Mg₂BeAs₂ (P3m1, #156) was studied in r2SCAN+rVV10, where its ρ_calc equals 3.58 g/cc, its decomposition energy ΔEd (compound minus competing phases) equals 74 meV per atom and its cohesive energy (E_coh) equals 3.27 eV/atom.
ZnMnO₃ (R3c, #161) was studied in r2SCAN+U, where its maximum magnetic moment on an individual atom equals 2.68 Bohr magnetons, its saturation magnetisation μ_0M_s equals 0.73 T and its energetic preference for ferromagnetism over the lowest-lying alternative ordering equals 6 meV per magnetic atom.
Sr₃ThAs₂Te₂ (R3̄m, #166) was studied in hybrid DFT (HSE06), where its calculated direct band gap equals 1.88 eV.
CsBaSb (P-62m) was studied in r2SCAN+rVV10, where its calculated direct band gap equals 0.68 eV.
Sr2FeRhO6 (P4/mmm) (transition: Curie) was studied in r2SCAN linear response, where its paramagnetic Curie temperature θp from linear-response theory equals 891 K and its linear-response magnon bandwidth W equals 151 meV.
LuSiH₄Cl₃ (R3̄, #148) was studied in r2SCAN+rVV10, where its net magnetization equals 0.00 μB per atom.
Within DFT (PBE), Sc₃Ti₂GeSi₂ (Cmcm, #63) is found to have a formation energy of -0.68 eV/atom.
In experiments on MnI2 (P-3m1), the ordered moment is 4.6 μB (CdI2 type, for Mn, helimagnetic phase). MnI₂ (P3̄m1, #164) was studied in r2SCAN+U+rVV10, where its maximum magnetic moment on an individual atom equals 4.63 Bohr magnetons, its saturation magnetisation μ_0M_s equals 0.00 T and its energetic preference for ferromagnetism over the lowest-lying alternative ordering equals -1 meV per magnetic atom.
In the lab, SnSb (Fm-3m) shows a density of 6.94 g/cm³ (B1). NaCl-type SnSb was studied in r2SCAN+rVV10, where its ρ_calc equals 6.99 g/cc, its decomposition energy ΔEd (compound minus competing phases) equals 8 meV per atom, its cohesive energy (E_coh) equals 3.10 eV/atom and its density of states at the Fermi energy equals 0.38 per eV per atom.
Within r2SCAN+rVV10, C2H4O3Se (P-1) is found to have a formation energy of -0.44 eV/atom.
When VBr3 (R-3) is measured, the density is 4.2 g/cm³ (293 K, pyknometry). VBr3 (C2/c) was studied in r2SCAN+U+rVV10, where its ρ_calc equals 4.26 g/cc and its decomposition energy ΔEd (compound minus competing phases) equals 30 meV per atom.
Experiment gives UO2(SeO3) (P21/m) a volume of 15.22 Å³/atom (diffraction). Within r2SCAN+rVV10, UO2(SeO3) (P21/m) is found to have a volume of 14.8 Å3/atom.
LiTiCl4 (I-4m2) was studied in r2SCAN+rVV10, where its volume equals 21.5 Å3/atom.
Experiment gives BaV2O6 (C222) a formation enthalpy of -2280 kJ/mol (298 K, thermochemical tables). BaV₂O₆ (Fd3̄m, #227) was studied in DFT (r2SCAN), where its formation energy equals -2.64 eV/atom.
CsAgCd₂I₆ (P2₁, #4) was studied in r2SCAN+rVV10, where its calculated VBM–CBM gap equals 2.25 eV.
Within r2SCAN+rVV10, Hg₃TiS₂F₆ (P3̄m1, #164) is found to have a ρ_calc of 6.25 g/cc, a decomposition energy ΔEd (compound minus competing phases) of 54 meV per atom and a cohesive energy (E_coh) of 3.63 eV/atom.